According to DFT-PBEsol, α-chromia (ε_biax = +0.5% in the (0001) plane) has a net moment of 0.00 μB/atom.
According to LAK, WVO4 (space group Cmmm, orthorhombic) (ε_biax = +1% in the (010) plane) has a net moment of 0.38 μB/atom.
According to DFT-r2SCAN, ThFe2 (space group Fd-3m) has a net moment of 1.25 μB/atom.
At the WC level, Pd3Fe (space group R-3m, rhombohedral) shows a net moment of 0.95 μB/atom. In experiments on Pd3Fe (Cu3Au type, Pm-3m), the saturation moment per atom is 1 μB (approximate value).
According to DFT-PBE, DyNiSb (space group F-43m) has a net moment of 1.66 μB/atom.
At the DFT-PBEsol level, tetrairon nitride (Fe4N) (space group Pm-3m, cubic) (remark: doubtful) shows a net moment of 1.58 μB/atom. As measured, Fe4N (Pm-3m) has a saturation moment per atom of 1.8 μB.
According to DFT-PBE, CoPd (space group P3m1, trigonal) (ferromagnetic) has a net moment of 1.08 μB/atom. In the lab, CoPd (alloy, Fm-3m) shows a saturation moment per atom of 1.165 μB (magnetic induction).
At the r2SCAN+rVV10 level, Ba2CoWO6 (space group Fm-3m) (+0.75% biaxial strain in the (001) plane) shows a net moment of 0.30 μB/atom. Experiment gives unstrained Ba2CoWO6 (Fm-3m) a saturation moment per atom of 0.21 μB (in a saturating field, 1.6 K, pulsed-field magnetization).
According to rev-vdW-DF2, VMoSe4 (space group P-6m2) has a net moment of 0.14 μB/atom.
At the DFT-PBE level, Mg2Mn2N (space group P4/mmm, tetragonal) (under uniaxial strain of +1.5% in the [100] direction) (remark: not the ground state) shows a net moment of 0.90 μB/atom.
According to DFT-PBE, CoRu (space group R-3m, rhombohedral) (remark: not the ground state; doubtful) has a net moment of 0.41 μB/atom.
At the DFT-PBEsol level, Fe9PtPdNi (space group Amm2, orthorhombic) (ε_biax = -4.5% in the (100) plane) shows a net moment of 1.96 μB/atom.
At the DFT-PBEsol level, MnFeGaAs (space group P21) shows a net moment of 0.75 μB/atom.
According to PBE+U, RbFe3F10 (space group I-42m, tetragonal) has a net moment of 0.00 μB/atom.
At the DFT-PBE level, CrAu4 (space group I4/m, tetragonal) (+1% uniaxial deformation along [100], cell otherwise fixed) shows a net moment of 0.78 μB/atom.
According to DFT-PBEsol, lanthanum ferrite (LaFeO3) (space group P-3m1, trigonal) has a net moment of 1.00 μB/atom. In the lab, LaFeO3 (orthorhombic perovskite, Pnma) shows a saturation moment per atom of 0.0088 μB (single crystal, in a saturating field, weak ferromagnetic moment of canted antiferromagnet).
According to DFT-r2SCAN, a two-dimensional (2D) nanosheet of Hf2VSe6 has a net moment of 0.14 μB/atom.
According to PBE+U, Pb2HfVO6 (space group P4mm, tetragonal) has a net moment of 0.00 μB/atom.
At the DFT-PBE level, CeRhHg2In3 (space group P-4m2, tetragonal) shows a net moment of 0.09 μB/atom.
At the DFT (LDA) level, AlVAs2I2 (space group Amm2) (+1.5% uniaxial strain along [100]) shows a net moment of 0.00 μB/atom.
At the DFT (LDA) level, manganese sulfide (MnS) (space group Fm-3m, cubic) (remark: not the ground state) shows a net moment of 1.96 μB/atom.
According to AM05, Mn3Fe3GaBi (space group P-6m2, hexagonal) (under uniaxial strain of -2% in the [0001] direction) has a net moment of 1.48 μB/atom.
At the DFT-PBE level, Co3Fe (space group Pm-3m, cubic) (at the lattice parameters of Pt3Fe) shows a net moment of 2.04 μB/atom.
At the DFT-PBE level, barium iron niobate (Ba2FeNbO6) (space group P4/mmm, tetragonal) (ε_biax = +1.5% in the (001) plane) (remark: not the ground state) shows a net moment of 0.44 μB/atom.